First-principles data

HSE06 predicts that monoclinic V2O3(OH)2 (#12) has a theoretical minimum direct energy gap of 2.54 eV.
HSE06 gives antiperovskite lithium oxychloride a theoretical minimum direct energy gap of 6.43 eV, a D_calc of 2.11 g/cc and an energy above the convex hull of competing phases of 29 meV atom⁻¹.
HSE06 predicts that rhombohedral AlSiP (#160) has a theoretical minimum direct energy gap of 2.58 eV.
HSE06 gives monoclinic SbNS2F6 (#12) a theoretical minimum direct energy gap of 3.45 eV.
HSE06 gives orthorhombic Au2GeO3 (#19) a theoretical minimum direct energy gap of 2.52 eV, a D_calc of 8.76 g/cc and an energy above the convex hull of competing phases of 208 meV atom⁻¹.
HSE06 gives monoclinic barium superoxide (Ba(O2)2) (#15) a theoretical minimum direct energy gap of 0.27 eV.
HSE06 gives monoclinic BaZnMoF7 (#14) a theoretical minimum direct energy gap of 4.47 eV.
HSE06 predicts that orthorhombic MgHg2Se3 (#44) has a theoretical minimum direct energy gap of 0.97 eV.
HSE06 gives trigonal Cs2TcF6 (#164) a theoretical minimum direct energy gap of 4.50 eV.
rev-vdW-DF2 gives FeSbSe (P21/c) a theoretical minimum direct energy gap of 0.59 eV.
HSE06 predicts that tetragonal Cu2MgGeTe4 (#121) has a theoretical minimum direct energy gap of 0.95 eV and a theoretical E_g^SOC of 0.67 eV.
r²SCAN gives orthorhombic MgGa2SiN4 (#31) a theoretical minimum direct energy gap of 3.69 eV.
HSE06 gives rhombohedral CeAgPO (#166) a theoretical minimum direct energy gap of 1.11 eV.
HSEsol gives orthorhombic ordered Mg0.5Zn0.5S (#33) a theoretical minimum direct energy gap of 3.94 eV, a D_calc of 3.07 g/cc and an energy above the convex hull of competing phases of 36 meV atom⁻¹.
HSE06 predicts that CuHg2InSe4 (Cm) has a theoretical minimum direct energy gap of 0.24 eV and a theoretical E_g^SOC of 0.19 eV.
r2SCANh predicts that ZnSiO3 (Pbca) has a theoretical minimum direct energy gap of 5.22 eV, a D_calc of 4.27 g/cc and an energy above the convex hull of competing phases of 30 meV atom⁻¹. Measurements on ZnSiO3 (amorphous) find a density of 3.86 g/cm³ (glass).
HSE06 predicts that orthorhombic silver sulphide (Ag2S) (#63) has a theoretical minimum direct energy gap of 2.24 eV. In the lab, Ag2S (α, P21/c) shows a band gap of 0.9 eV (bulk, approximate value).
HSE06 predicts that monoclinic zinc diarsenide (ZnAs2) (#14) has a theoretical minimum direct energy gap of 0.92 eV and a theoretical E_g^SOC of 0.90 eV. In experiments on it, the band gap is 0.98 eV (300 K, exciton line in transmission plus binding energy) and the band gap is 0.92 eV.
HSEsol gives orthorhombic ordered Mg0.5Cd0.5Se (#33) a theoretical minimum direct energy gap of 2.54 eV, a theoretical E_g^SOC of 2.40 eV, a D_calc of 4.55 g/cc and an energy above the convex hull of competing phases of 14 meV atom⁻¹.
r²SCAN gives trigonal Ni4Ta2O9 (#165) a theoretical minimum direct energy gap of 2.60 eV.
HSE06 gives orthorhombic MgCrVO4 (#74) a theoretical minimum direct energy gap of 3.00 eV.
HSE06 predicts that rhombohedral boron monoselenide (BSe) (#166) has a theoretical minimum direct energy gap of 3.95 eV.
HSE06 gives rhombohedral Ca2P2Se6 (#148) a theoretical minimum direct energy gap of 3.27 eV.
HSE06+D3 predicts that monoclinic CdSnI4 (#10) has a theoretical minimum direct energy gap of 2.74 eV, a theoretical E_g^SOC of 2.15 eV, a D_calc of 5.61 g/cc and an energy above the convex hull of competing phases of 15 meV atom⁻¹.